First-principles data

When monoclinic Cd$_3$Zn$_3$Se$_2$Te$_4$ (Cm) (fixed Cd$_3$Zn$_3$S$_2$Te$_4$ cell) is calculated with GW (G0W0 from r²SCAN), the calculated direct band gap is 1.496 eV. When Cs2KTlF4 (Cm) is calculated with r²SCAN+D3(BJ)-ATM, the mean clamped-ion dielectric constant is 2.512 and the polarization-averaged long-wavelength refractive index is 1.585. We ran HSE on cubic LiNi$_4$Sb (F-43m) and found that its calculated band gap is 0.00 eV. We ran r²SCAN on Au2InSn (Pm) and found that its average DOS within approximately ±0.2 eV of the Fermi level is 0.315 states/eV per atom, its average Fermi velocity is 10.91 10⁵ m/s, its intraband plasma frequency ω$_p$ (isotropic average) is 7.633 eV and its (ρλ)_avg over directions is 10.68 10⁻¹⁶ Ω m². When Zn2ZrO4 (Pbam) is calculated with r²SCAN, the formation enthalpy is -2.44 eV/atom. When tetragonal WNi$_3$ (I4/mmm) is calculated with RPA@PBEsol (remark: doubtful: it includes the strain energy of another functional's geometry), the formation enthalpy is -0.03 eV/atom. We ran HSE12+SOC on hexagonal YMoC$_2$ (P6$_3$/mmc) (fixed ScMoC$_2$ cell) and found that its calculated band gap is 0.00 eV. We ran HSE on triclinic HGaO$_2$ (P1) (fixed HFeO$_2$ cell) and found that its calculated band gap is 4.90 eV. In experiments on HGaO2 (α, orthorhombic, Pnma), the optical gap is 5.27 eV (direct allowed, sol-gel film on quartz annealed at 300 C, UV-VIS absorption). We ran PET-MAD-S 1.6 (machine-learned potential) on hexagonal Pd$_5$Ga (P-62m) (remark: without LO-TO splitting) and found that its ω$_{max}$(Γ) is 216 cm^-1. When BN (F-43m) (+1.2% uniaxial strain along [001]) is calculated with non-SCC DFTB (tight binding), the cell volume per atom is 6.4 A^3/atom. In experiments on unstrained BN (F-43m), the volume is 5.91 Å³/atom (diffraction). When rhombohedral Ba$_2$SrV$_2$O$_8$ (R-3m) is calculated with DD-RSH-CAM, the calculated direct band gap is 7.504 eV. When orthorhombic ordered TiGe$_{0.5}$Si$_{1.5}$ (Pmm2) is calculated with r²SCAN, the average DOS within approximately ±0.2 eV of the Fermi level is 0.432 states/eV per atom, the intraband plasma frequency ω$_p$ (isotropic average) is 5.959 eV and the (ρλ)_avg over directions is 9.919 10⁻¹⁶ Ω m². We ran r²SCAN on tetragonal Ta$_2$RhRu (P4/mmm) and found that its formation enthalpy is -0.38 eV/atom. We ran r²SCAN on rhombohedral Al$_4$BSb$_5$ (R3m) (remark: without LO-TO splitting) and found that its ω$_{max}$(Γ) is 542 cm^-1. We ran r²SCAN on tetragonal ordered LiCl$_{0.5}$I$_{0.5}$ (I-42d) (biaxial ε$_∥$ = -3%, (001) plane) and found that its a is 5.763 angstrom, its lattice parameter c is 12.30 angstrom, its mass density is 2.865 g/cm3, its average nearest-neighbour interatomic distance is 2.476 angstrom, its shortest Li nearest-neighbour distance is 2.386 angstrom and its first-shell Li bond distance (max.) is 2.386 angstrom. We ran rVV10+U on monoclinic ordered LiAlS$_{0.5}$Se$_{1.5}$ (C2) (remark: doubtful) and found that its directionally averaged hole effective mass (harmonic mean) is 0.613 m₀. When trigonal SrOs$_2$O$_6$ (P-31m) (biaxially strained by +1.5% in the (0001) plane, cell otherwise fixed) is calculated with DFT-LDA (remark: without LO-TO splitting), the ω$_{max}$(Γ) is 676 cm^-1. We ran MS-B86bl on 4Hb-TaS$_2$ (biaxial ε$_∥$ = -1.5%, (11-20) plane) and found that its average DOS within approximately ±0.4 eV of the Fermi level is 0.501 states/eV per atom. When Ni2CoGa (F-43m) is calculated with SevenNet-l3i5 (machine-learned potential), the cell volume per atom is 11.4 A^3/atom. When monoclinic Ag$_2$CO$_3$ (biaxially strained by +1.5% in the (010) plane, cell otherwise fixed) is calculated with GGA-PBEsol, the calculated band gap is 0.51 eV. In the lab, Ag2CO3 (P21/m) shows an optical gap of 2.36 eV (from a Tauc plot for an indirect gap, at an unstated temperature, by diffuse reflectance, on a powder). When tetragonal Zr$_3$Au$_2$Ga (P4/mmm) is calculated with r²SCAN, the ab-plane electron-phonon resistivity at 300 K is 21.00 μΩ·cm, the phonon-induced electrical resistivity in the c direction at 300 K is 57.28 μΩ·cm, the e-ph coupling constant is 0.602 and the mean free path of electrons at 300 K is 4.894 nm. When tetragonal WPtAg (P4/nmm) (biaxial ε$_∥$ = -2.4%, (001) plane) is calculated with r²SCAN, the average DOS within approximately ±0.2 eV of the Fermi level is 0.476 states/eV per atom, the energy difference ΔE with respect to the unstrained lattice is 23.23 meV per atom and the average of the two in-plane principal stresses (tension taken as positive) is -9.173 GPa. When CrB-type YGe is calculated with optB88-vdW (remark: without LO-TO splitting), the ω$_{max}$(Γ) is 200 cm^-1. When cubic FrCdI$_3$ (Pm-3m) is calculated with LAK, the cell volume per atom is 44.9 A^3/atom. We ran MACE-MPA-0 (machine-learned potential) on Ce3CrN (Pm-3m) (on the lattice of Ce3AlN) and found that its softest optical mode frequency at q = 0 (negative if unstable) is 58.74 cm^-1. When trigonal GaAl$_5$N$_3$As$_3$ (P3m1) is calculated with PET-OMAD-S (machine-learned potential) (remark: without LO-TO splitting), the ω$_{max}$(Γ) is 634 cm^-1. When orthorhombic TiRu$_2$PtAl$_2$ (Cmmm) is calculated with optB88-vdW, the softest optical mode frequency at q = 0 (negative if unstable) is 109.8 cm^-1. When cubic La$_3$CSb (Pm-3m) is calculated with HSE, the average DOS within approximately ±0.2 eV of the Fermi level is 0.594 states/eV per atom. We ran DD-RSH-CAM on InGa2AlP4 (I-42m) and found that its calculated direct band gap is 2.289 eV. We ran GGA-PBEsol on trigonal ordered In$_{0.5}$Ga$_{0.5}$N (P3m1) (remark: without LO-TO splitting) and found that its ω$_{max}$(Γ) is 646 cm^-1. When orthorhombic Mg$_3$Ti$_3$In$_2$ (Amm2) is calculated with HSE, the average DOS within approximately ±0.2 eV of the Fermi level is 0.475 states/eV per atom. We ran PET-OMAD-S (machine-learned potential) on hexagonal SrMgGa$_4$ (P-6m2) and found that its formation enthalpy is -0.35 eV/atom.